Compound & Symmetry & Case & experimental value & Theory & Remark & Result \\
\hline
YMnTeO₆ & C2/c & - & - & DFT (r2SCAN) & - & largest local spin magnetic moment μ_spin 3.730 μ_B \\
calcium manganese tin oxide CaMnSnO₄ & Imma & uniaxially strained by +1% along [100] & - & DFT (LDA) & - & largest local spin magnetic moment μ_spin 4.370 μ_B; E(ε) − E(0) 0.513 meV/atom; tension-positive uniaxial stress 1.221 GPa \\
Ta3Co3C & Fd-3m & - & - & DFT (PBE) & - & largest local spin magnetic moment μ_spin 0.910 μ_B \\
shandite-type Co₃Sn₂S₂ & - & +3% equibiaxial strain in (101̄0) & unstrained Co3Sn2S2 (rhombohedral shandite, R-3m): ordered moment = 0.3 μB (for Co, earlier transport measurements as cited) & DFT (PBE) & - & largest local spin magnetic moment μ_spin 0.419 μ_B; E(ε) − E(0) 13.88 meV/atom; average in-plane stress (tensile positive) 4.602 GPa \\
cubic RbNiF₃ & Pm3̄m & - & - & MS2 & - & largest local spin magnetic moment μ_spin 1.714 μ_B \\
thallium zinc chromium fluoride Tl₂ZnCrF₇ & Ima2 & - & - & PBE+U & - & largest local spin magnetic moment μ_spin 2.920 μ_B \\
copper gallium oxide Cu₄Ga₂O₇ & P6₃/mmc & - & - & PBE+U & - & largest local spin magnetic moment μ_spin 0.598 μ_B \\
aluminum bismuth iron oxide AlBi₂FeO₆ & R3 & - & - & DFT (PBE) & - & largest local spin magnetic moment μ_spin 3.957 μ_B \\
GdGa₃B₄O₁₂ & R32 & - & - & PBE+U & - & largest local spin magnetic moment μ_spin 6.840 μ_B \\
Gd-Fe-Ga compound Gd₂FeGa₈ & P4/mmm & - & - & PBE+U & - & largest local spin magnetic moment μ_spin 6.920 μ_B \\
Fe-Co-Pd compound FeCoPd₂ & Fm3̄m & - & - & DFT (PBEsol) & - & largest local spin magnetic moment μ_spin 3.062 μ_B \\
CaMnO2 & I41/amd & - & - & DFT (LDA) & - & largest local spin magnetic moment μ_spin 4.671 μ_B \\
Co-Mn compound CoMn & R3̄m & [112̄0], [0001] shear strain component = +3.6% & - & DFT (PBEsol) & doubtful & largest local spin magnetic moment μ_spin 0.000 μ_B; E(ε) − E(0) 6.014 meV/atom; shear stress τ 5.299 GPa \\
triclinic Mn₄Al₁₁ & - & biaxially strained by +3.6% in the (100) plane, cell otherwise fixed & - & DFT (PBE) & doubtful & largest local spin magnetic moment μ_spin 1.945 μ_B; E(ε) − E(0) 28.62 meV/atom; average in-plane stress (tensile positive) 7.740 GPa \\
Ni₆GeO₈ & P6₃mc & - & - & PBE+U & - & largest local spin magnetic moment μ_spin 1.730 μ_B \\
NdOI & P4/nmm & - & - & HSEsol & - & largest local spin magnetic moment μ_spin 2.833 μ_B \\
Mo-Co compound Mo₂Co & Fm3̄m & - & - & DFT (r2SCAN) & not the ground state; doubtful & largest local spin magnetic moment μ_spin 1.391 μ_B \\
H₁₂CuSnN₂O₆ & P1̄ & - & - & PBEsol+D3(BJ) & - & largest local spin magnetic moment μ_spin 0.596 μ_B \\
GdAlPb & Cmcm & - & - & PBE+U & - & largest local spin magnetic moment μ_spin 6.980 μ_B \\
Sr2HfRuO6 & I4/m & +2.25% shear strain between [110] and [001] & - & DFT (PBE) & - & largest local spin magnetic moment μ_spin 1.401 μ_B \\
CdMn₂GeO₆ & P3̄m1 & lattice fixed to that of CdMn₂SiO₆ & - & optB88-vdW & - & largest local spin magnetic moment μ_spin 3.384 μ_B \\
FeCrO4 & - & sheet, +3% uniaxial strain in its plane, at right angles to a shortest lattice vector & - & PBE+U & - & largest local spin magnetic moment μ_spin 3.481 μ_B \\
potassium vanadium oxide K₂V₉O₁₉ & C2/m & - & - & PBE+U & - & largest local spin magnetic moment μ_spin 1.380 μ_B \\
titanium bismuth iron oxide TiBiFe₂O₆ & R3 & - & - & hybrid DFT (HSE06) & - & largest local spin magnetic moment μ_spin 4.113 μ_B \\
copper indium aluminum oxide CuIn₂Al₃O₈ & Cm & - & - & DFT (PBEsol) & - & largest local spin magnetic moment μ_spin 0.073 μ_B \\
cobalt tin oxide CoSnO₃ & R3̄ & - & - & PBEsol+U & - & largest local spin magnetic moment μ_spin 2.672 μ_B \\
Sr₃FeTeO₇ & I4mm & - & - & DFT (PBE) & - & largest local spin magnetic moment μ_spin 3.653 μ_B \\
CoNi₂TeO₆ & R3 & - & - & AM05+U & - & largest local spin magnetic moment μ_spin 2.743 μ_B \\
nickel titanium oxide NiTiO₃ & R3c & biaxially strained by +2% in the (0001) plane, cell otherwise fixed & unstrained NiTiO3 (R-3): ordered moment = 2.25 μB (powder, for Ni, neutron diffraction) & DFT (r2SCAN) & - & largest local spin magnetic moment μ_spin 1.620 μ_B; E(ε) − E(0) 10.68 meV/atom; average in-plane stress (tensile positive) 8.694 GPa \\
sodium iridium nickel oxide Na₃IrNi₂O₆ & C2/m & - & - & DFT (r2SCAN) & - & largest local spin magnetic moment μ_spin 1.560 μ_B \\
hafnium titanium vanadium sulfide HfTi₂VS₈ & Pmmm & +2% equibiaxial strain in (100) & - & DFT (PBE) & - & largest local spin magnetic moment μ_spin 0.896 μ_B; E(ε) − E(0) 5.400 meV/atom; average in-plane stress (tensile positive) 2.354 GPa \\
niobium molybdenum oxide NbMoO₅ & Amm2 & -1% equibiaxial strain in (010) & - & DFT (PBEsol) & doubtful & largest local spin magnetic moment μ_spin 0.524 μ_B \\